Simulation summary

When TiMo (Imma) is calculated with DFT (r2SCAN), the density is 7.48 g/cm³, the energy above competing phases is 6 meV/atom, the cohesive energy is 5.27 eV/atom and the states at Fermi level is 1.11 per eV per atom. We ran hybrid DFT (HSE06) on PbNb(BF4)F6 (P1) and found that its theoretical least direct gap is 6.34 eV. When tetragonal CoGa2 (P4/mmm, no. 123) is calculated with DFT (r2SCAN), the shear modulus is 72 GPa. When tetragonal TaMoN (P4/nmm, no. 129) is calculated with DFT (PBE), the density is 12.90 g/cm³, the energy above competing phases is -2 meV/atom, the cohesive energy is 7.33 eV/atom and the states at Fermi level is 0.25 per eV per atom. When hexagonal Mg2Ni is calculated with DFT (PBE), the formation energy is -0.17 eV per atom. Experiment gives Mg2Ni (P6222) a formation enthalpy of -51.9 kJ/mol. When RbNaVSe3 (C2/c) is calculated with r²SCAN+rVV10, the density is 3.92 g/cm³, the energy above competing phases is 38 meV/atom and the cohesive energy is 3.65 eV/atom. When tetragonal K2MgH4 (I4/mmm, no. 139) is calculated with DD-RSH-CAM, the theoretical band gap is 6.12 eV. We ran hybrid DFT (HSE06) on trigonal SrGeTeO6 (P312, no. 149) and found that its theoretical band gap is 5.25 eV. When KAlSi3O8 (C2) is calculated with r²SCAN0, the net magnetic moment is 0.00 μB per atom. When cubic K2CuRhBr6 (Fm-3m, no. 225) is calculated with r²SCAN+rVV10, the formation energy is -1.04 eV per atom. When rhombohedral Y3Zn3N5 (R3m, no. 160) is calculated with DFT (r2SCAN), the net magnetic moment is 0.00 μB per atom. When rhombohedral potassium hexafluorotantalate(V) (R-3, no. 148) (treated as non-magnetic) is calculated with DFT (r2SCAN), the volume is 19.2 Å³ per atom. We ran r²SCANh on rhombohedral Ca2LuNbO6 (R3, no. 146) and found that its volume is 13.1 Å³ per atom. When B2 ScCd is calculated with DFT (r2SCAN), the volume is 21.8 Å³ per atom. When half-Heusler ZrNiSn (F-43m) is calculated with DFT (PBE), the volume is 19.4 Å³ per atom. Measurements on it find a volume of 18.91 Å³/atom (diffraction). When the cubic Laves phase ThOs2(111) surface is calculated with DFT (r2SCAN), the surface energy is 2.08 J/m². When CdB2O4 (P21/c) is calculated with DFT (r2SCAN), the volume is 10.6 Å³ per atom. We ran DFT (r2SCAN) on cubic VFe2Ni (F-43m, no. 216) and found that its volume is 11.9 Å³ per atom. We ran DFT (r2SCAN) on monoclinic U3P3S (Cc, no. 9) (remark: the crystal is unstable) and found that its energy given off in reacting with ice is 2.12 eV per molecule. We ran DFT (r2SCAN) on tetragonal LiCuCoF6 (P4_2nm, no. 102) and found that its formation energy is -2.29 eV per atom. We ran DFT (r2SCAN) on rhombohedral Ba3NbVO8 (R3m, no. 160) and found that its density is 5.23 g/cm³, its energy above competing phases is 22 meV/atom and its cohesive energy is 6.20 eV/atom. When trigonal In2VTe4 (P-3m1, no. 164) is calculated with r²SCAN linear response, mean field, the mean-field Néel temperature by linear response is 162 K. We ran DFT (r2SCAN) on tetragonal KFeI4 (P4/nbm, no. 125) and found that its net magnetic moment is 0.00 μB per atom. We ran DFT (r2SCAN) on rhombohedral ScAl3O6 (R3, no. 146) and found that its formation energy is -3.40 eV per atom.